BLYP predicts that ordered TaWGe1.5Si2.5 (Pm) (+2.4% uniaxial strain along [001]) has a calculated band-gap energy of 0.00 eV.

BLYP predicts that Y3TlZnP4 (P-43m) (at 1 GPa) has a calculated band-gap energy of 1.16 eV.

PBEsol predicts that CdAl2CGe (P3m1) has a calculated band-gap energy of 0.00 eV.

PBEsol gives HfSi2N4 (P21/m) a calculated band-gap energy of 2.21 eV.

r2SCAN predicts that IrAgCu2 (P2/m) (on the lattice of NiAgCu2) has a calculated band-gap energy of 0.00 eV.

HSE06@PBE predicts that a sheet of In4TeSeS2 (+1% uniaxial strain in its plane, at right angles to a shortest lattice vector) has a calculated band-gap energy of 2.03 eV.

Experiment gives Ta2O5 (phase not stated) a band gap of 3.9 eV. HSE06@PBE predicts that Ta2O5 (Pmmn) has a calculated band-gap energy of 4.01 eV.

rev-vdW-DF2 gives Li2IrGa (F-43m) a calculated band-gap energy of 0.00 eV.

HSE06 gives TaVO5 (P2/m) (at 20 GPa) a calculated band-gap energy of 1.68 eV.

r2SCAN predicts that InAl2As3 (Cmc2_1) has a calculated band-gap energy of 1.52 eV.

When unstrained SnSe2 (CdI2 type, P-3m1) is measured, the band gap is 1.03 eV (single crystal, 77 K, indirect, forbidden transitions, phonon energy ignored, optical absorption edge). HSE06@PBE predicts that 1T-SnSe2 (+4.5% shear strain between [1-100] and [11-20]) has a calculated band-gap energy of 0.72 eV.

In experiments on PbSe (Fm-3m), the band gap is 0.27 eV (cubic, 300 K). LDA (VWN) predicts that rock-salt PbSe (Fm-3m) has a calculated band-gap energy of 0.31 eV.

PBEsol predicts that ZnCdTa2O7 (Imma) has a calculated band-gap energy of 1.77 eV.

vdW-DF-C09 gives La2ScInO6 (P2_1/c) (+2.4% biaxial strain in the (001) plane) a calculated band-gap energy of 4.05 eV.

PBE gives YAlO3 (R-3c) a calculated band-gap energy of 5.09 eV.

When Cs3Sb2Cl9 (P-3m1) is measured, the optical gap is 2.96 eV (powder, absorption edge). HSE06@PBE predicts that trigonal Cs3Sb2Cl9 (P-3m1) has a calculated band-gap energy of 3.09 eV.